Simulation summary

Q: What does PET-OMAD-S (machine-learned potential) give for beta-Si<sub>3</sub>N<sub>4</sub>?
A: The shear modulus (Hill average) is 107.5 GPa, the Young's modulus (Hill average) is 280.1 GPa, the elastic constant C11 is 395.0 GPa, the elastic constant C12 is 186.8 GPa, the elastic constant C13 is 116.7 GPa and the elastic constant C33 is 496.3 GPa.
Experiment gives it a shear modulus of 123 GPa (β), a Young's modulus of 317 GPa (ceramic, hot-pressed with MgO additive), a C11 of 433 GPa (single crystal, Brillouin scattering), a C12 of 195 GPa (β, single crystal), a C13 of 127 GPa (single crystal, Brillouin scattering) and a C33 of 574 GPa (β, single crystal).

Task: estimate the GFN1-xTB (tight binding) result for ordered Sn<sub>0.25</sub>Si<sub>0.75</sub> in R-3m.
Answer: shear modulus (Hill average) 32.68 GPa, Young's modulus (Hill average) 86.55 GPa, elastic constant C11 129.5 GPa, elastic constant C12 68.31 GPa, elastic constant C13 52.70 GPa and elastic constant C33 132.2 GPa

Q: What does DFT-PBE give for CdMgTe2 in P3m1?
A: The shear modulus (Hill average) is 12.43 GPa, the Young's modulus (Hill average) is 33.30 GPa, the elastic constant C11 is 52.53 GPa, the elastic constant C12 is 28.22 GPa and the elastic constant C13 is 22.75 GPa.

Task: estimate the DFT-r2SCAN result for K<sub>2</sub>TaNbO<sub>6</sub> in Fm-3m.
Answer: shear modulus (Hill average) 128.9 GPa, Young's modulus (Hill average) 319.0 GPa, energy relative to the Amm2 structure 1.83 meV/atom, Poisson's ratio (Hill average) 0.237 and longitudinal speed of sound in a polycrystal 8.012 km/s

Task: estimate the MACE-MPA-0 (machine-learned potential) result for LiCNi3 in Pm-3m.
Answer: shear modulus (Hill average) 65.39 GPa, Young's modulus (Hill average) 173.6 GPa, elastic constant C11 318.9 GPa, elastic constant C12 91.50 GPa, elastic constant C44 44.37 GPa and Poisson's ratio (Hill average) 0.327

Task: estimate the CHGNet 0.3.0 (machine-learned potential) result for AuGa<sub>2</sub> in Fm-3m.
Answer: shear modulus (Hill average) 3.81 GPa, Young's modulus (Hill average) 11.22 GPa, elastic constant C11 74.66 GPa, elastic constant C12 68.81 GPa, elastic constant C44 4.55 GPa and Poisson's ratio (Hill average) 0.474

Task: estimate the DFT-PBEsol result for CaPbHf2O6 in P4/mmm.
Answer: shear modulus (Hill average) 83.53 GPa, Young's modulus (Hill average) 216.8 GPa, elastic constant C11 371.5 GPa, elastic constant C12 82.44 GPa and elastic constant C13 82.47 GPa

Task: estimate the SevenNet-l3i5 (machine-learned potential) result for Sn<sub>3</sub>Si<sub>2</sub>C in I-4m2.
Answer: shear modulus (Hill average) 25.02 GPa, Young's modulus (Hill average) 66.33 GPa, elastic constant C11 85.34 GPa, elastic constant C12 44.89 GPa, elastic constant C13 52.71 GPa and elastic constant C33 105.6 GPa

Q: What does DFT-PBE give for ordered Sc<sub>0.5</sub>Ga<sub>0.5</sub>N in P3m1 (on the lattice of ScAlN2)?
A: The shear modulus (Hill average) is 55.82 GPa, the Young's modulus (Hill average) is 151.5 GPa, the elastic constant C11 is 276.9 GPa, the elastic constant C12 is 141.5 GPa and the elastic constant C13 is 139.8 GPa.

Q: What does DFT-PBEsol give for wurtzite CdTe in P63mc?
A: The shear modulus (Hill average) is 14.13 GPa, the Young's modulus (Hill average) is 38.09 GPa, the elastic constant C11 is 61.65 GPa, the elastic constant C12 is 34.44 GPa and the elastic constant C13 is 27.93 GPa.
When CdTe (F-43m) is measured, the shear modulus is 14.2 GPa and the Young's modulus is 38.4 GPa.

Q: What does PET-MAD-S 1.6 (machine-learned potential) give for HfZr3Si4 in Pm?
A: The shear modulus (Hill average) is 90.07 GPa and the Young's modulus (Hill average) is 220.0 GPa.

Q: What does PET-MAD-S 1.6 (machine-learned potential) give for NaIn<sub>5</sub>S<sub>8</sub> in F-43m?
A: The shear modulus (Hill average) is 15.69 GPa, the Young's modulus (Hill average) is 43.37 GPa, the elastic constant C11 is 70.88 GPa, the elastic constant C12 is 56.83 GPa, the elastic constant C44 is 26.64 GPa and the Poisson's ratio (Hill average) is 0.383.

Q: What does MACE-MPA-0 (machine-learned potential) give for LaAgTi<sub>2</sub>O<sub>6</sub> in P4/mmm?
A: The shear modulus (Hill average) is 82.41 GPa, the Young's modulus (Hill average) is 216.5 GPa, the elastic constant C11 is 320.2 GPa, the elastic constant C12 is 110.4 GPa, the elastic constant C13 is 142.0 GPa and the elastic constant C33 is 310.9 GPa.

Task: estimate the GFN1-xTB (tight binding) result for PdNi<sub>3</sub>Si<sub>4</sub> in Pm (remark: doubtful: it relaxed to a cell whose proportions differ from the given one's by over 8%).
Answer: shear modulus (Hill average) 27.19 GPa, Young's modulus (Hill average) 74.81 GPa, Poisson's ratio (Hill average) 0.376, longitudinal speed of sound in a polycrystal 4.895 km/s, transverse speed of sound in a polycrystal 2.183 km/s and elastic Debye temperature 301.7 K

Task: estimate the SevenNet-l3i5 (machine-learned potential) result for Y2Sc2GaN5 in R3m.
Answer: shear modulus (Hill average) 90.99 GPa, Young's modulus (Hill average) 234.6 GPa, elastic constant C11 312.4 GPa, elastic constant C12 133.9 GPa, elastic constant C13 107.3 GPa and elastic constant C33 345.4 GPa

Task: estimate the MACE-MPA-0 (machine-learned potential) result for CdZnAl<sub>4</sub>O<sub>8</sub> in F-43m.
Answer: shear modulus (Hill average) 75.27 GPa, Young's modulus (Hill average) 197.5 GPa, elastic constant C11 231.1 GPa, elastic constant C12 146.6 GPa and elastic constant C44 110.8 GPa

Task: estimate the MACE-MPA-0 (machine-learned potential) result for MoCo<sub>4</sub>Ni<sub>3</sub> in P-4m2.
Answer: shear modulus (Hill average) 113.7 GPa, Young's modulus (Hill average) 290.0 GPa, elastic constant C11 323.2 GPa, elastic constant C12 162.8 GPa, elastic constant C13 159.2 GPa and elastic constant C33 324.5 GPa

Task: estimate the CHGNet 0.3.0 (machine-learned potential) result for thortveitite (Sc<sub>2</sub>Si<sub>2</sub>O<sub>7</sub>) in C2/m.
Answer: shear modulus (Hill average) 55.01 GPa, Young's modulus (Hill average) 146.4 GPa, Poisson's ratio (Hill average) 0.331, longitudinal speed of sound in a polycrystal 8.126 km/s, transverse speed of sound in a polycrystal 4.085 km/s and elastic Debye temperature 598.8 K
Experiment gives Sc2Si2O7 (C2/m) a Young's modulus of 229 GPa (beta (type C), ceramic, 300 K, nanoindentation).

Q: What does DFT-r2SCAN give for Li<sub>2</sub>PtO<sub>2</sub> in Immm?
A: The shear modulus (Hill average) is 47.82 GPa, the Young's modulus (Hill average) is 124.2 GPa, the Poisson's ratio (Hill average) is 0.298, the longitudinal speed of sound in a polycrystal is 4.659 km/s and the transverse speed of sound in a polycrystal is 2.498 km/s.

Q: What does SevenNet-l3i5 (machine-learned potential) give for RuCo<sub>5</sub>Cu in P-6m2?
A: The shear modulus (Hill average) is 71.30 GPa, the Young's modulus (Hill average) is 190.9 GPa, the elastic constant C11 is 301.8 GPa, the elastic constant C12 is 181.2 GPa, the elastic constant C13 is 120.8 GPa and the elastic constant C33 is 328.7 GPa.

Task: estimate the DFT (LDA) result for TiO<sub>2</sub> in P4<sub>2</sub>/mnm (on the lattice of SnO2).
Answer: shear modulus (Hill average) 81.11 GPa, Young's modulus (Hill average) 191.2 GPa, elastic constant C11 151.1 GPa, elastic constant C12 34.66 GPa, elastic constant C13 83.79 GPa and elastic constant C33 247.9 GPa
In the lab, unstrained TiO2 (rutile, P42/mnm) shows a shear modulus of 112.4 GPa (ultrasonic), a Young's modulus of 282 GPa (polycrystal, 298 K), a C11 of 269 GPa (298 K), a C12 of 176 GPa (single crystal, 293 K), a C13 of 150 GPa and a C33 of 484 GPa (single crystal, 298 K, adiabatic).

Q: What does PET-OMat-S (machine-learned potential) give for Cr5FeSe3Te3 in P3m1?
A: The shear modulus (Hill average) is 20.49 GPa, the Young's modulus (Hill average) is 54.90 GPa, the elastic constant C11 is 92.11 GPa, the elastic constant C12 is 53.68 GPa, the elastic constant C13 is 39.96 GPa and the elastic constant C33 is 71.81 GPa.

Q: What does SevenNet-0 (machine-learned potential) give for MnFeNi<sub>6</sub> in P4/mmm?
A: The shear modulus (Hill average) is 57.71 GPa, the Young's modulus (Hill average) is 155.7 GPa, the elastic constant C11 is 222.7 GPa, the elastic constant C12 is 145.0 GPa, the elastic constant C13 is 146.6 GPa and the elastic constant C33 is 221.0 GPa.

Q: What does MACE-MPA-0 (machine-learned potential) give for FePt<sub>6</sub>Si in P4/mmm?
A: The shear modulus (Hill average) is 73.47 GPa and the Young's modulus (Hill average) is 200.2 GPa.